Calculated properties

At the HSE06 level, the Va_In^× defect (site 3 of 5) in In5PAsSb3 in Imm2 (30-atom cell, from the pure elements) (remark: doubtful: it includes the strain energy of another functional's geometry) shows a formation enthalpy of 3.10 eV. According to PET-OMat-S (machine-learned potential), the Hf_Pt^× defect (next to 12 Pt) in HfPt7 in C2/m (32-atom cell, Pt-rich) has a formation enthalpy of 0.77 eV. According to vdW-DF3-opt2, a sheet of Nb3S4 in P-3m1 (1 layer) has a vacuum work function of 5.91 eV. At the LDA level, a 2D sheet of TaSSe in R3m (4 layers) shows a mean density of states in a window of roughly ±0.2 eV centred on EF of 0.794 states/eV per atom. At the PBEsol level, a neutral Al vacancy (site 3 of 3) in NbNi4Al5 in P4/mmm (40-atom cell) shows a mean density of states in a window of roughly ±0.4 eV centred on EF of 0.476 states/eV per atom. At the PBEsol level, a (100)-oriented CrSnO4 surface in I-4m2 (7.6 Å film) (remark: doubtful: the gap is so narrow that the bands may be crossed or inverted) shows a theoretical band gap of 0.03 eV. According to GW (G0W0@HSE06), enargite-type Cu3PSe4 has a theoretical largest Eg near the Fermi energy of 0.890 eV and a theoretical gap between the highest occupied and lowest unoccupied levels of 0.890 eV. Measurements on Cu3PSe4 (Pmn21) find a band gap of 1.4 eV (powder, 295 K, diffuse reflectance). At the SevenNet-0 (machine-learned potential) level, a (11-20)-oriented HgZnSeTe surface in P3m1 (8.6 Å film) shows a surface energy σ of 0.08 J m-2. At the HSE06 level, the Va_Se^× defect (site 1 of 2) in Zn4S3Se in Cm (32-atom cell) shows a mean outward relaxation of the nearest neighbours around the defect of -0.233 Å and a displacement d_max of the most displaced host atom of 0.622 Å. According to r2SCAN, the Nb_Al defect (11-fold site) in Cu2Al3 in P-3m1 (1 in 18) (remark: doubtful) has a substitution energy of 1.02 eV. At the HSE06 level, MnAl in P4/mmm shows a mean density of states in a window of roughly ±0.4 eV centred on EF of 0.443 states/eV per atom, a spin polarisation near the Fermi level of -44.95 % and a largest single-site spin moment (m_max) of 3.507 Bohr magnetons. As measured, MnAl (τ, P4/mmm) has an ordered moment of 1.94 μB (for Mn). At the LDA level, Hg3S2Se in Cmc21 (remark: doubtful: it includes the strain energy of another functional's geometry) shows a heat of formation of -0.23 eV per atom.